Computed values

With DFT-HSE06, we obtain for BaSr₃Ti₄O₁₂ [I4mm, #107] a calculated VBM–CBM gap of 3.3 eV. Measurements on Ba0.25Sr0.75TiO3 (alloy, Pm-3m) find a band gap of 3.4 eV (film, UV-vis spectrophotometry).